rhombohedral Cd₃ZnO₄ (No. 155) by r2SCAN => high-frequency dielectric constant ε_∞ (r2SCAN) 4.77
Nb3Mo2Si3C (P63/mcm) by r2SCAN => density 7.46 g cm⁻³, E_compound − E_competing phases -14 meV per atom, E_coh 6.41 eV per atom, DOS(E_F) 0.66 per eV per atom
tetragonal Ta₃W₂In (No. 129) by r2SCAN => ΔH_f -0.04 eV per atom
orthorhombic Pt₃Si by r2SCAN => density 17.17 g cm⁻³, E_compound − E_competing phases 72 meV per atom, E_coh 5.94 eV per atom, DOS(E_F) 0.23 per eV per atom [experiment: density 17.19 g/cm³ (β, CFe3 type)]
monoclinic InAlS₃ (No. 9) by HSE06 => mean atomic volume 25.0 A^3/atom
cubic SnGe₇ (No. 215) by HSE06 => theoretical band gap 0.21 eV [experiment: SnGe7 (alloy, Fd-3m): band gap 0.49 eV (film, 4 K, photoluminescence peak)]
Zn2SiO4 (I-42d), (110) surface by HSE06, as a correction to r2SCAN (remark: about 1.9 eV less on a face of like energy) => HSE06 ionization potential 9.63 eV, EA (HSE06) 4.89 eV
triclinic HfZr₃TiTcSe₁₂ (No. 1) by r2SCAN+rVV10 => E_compound − E_competing phases 55 meV per atom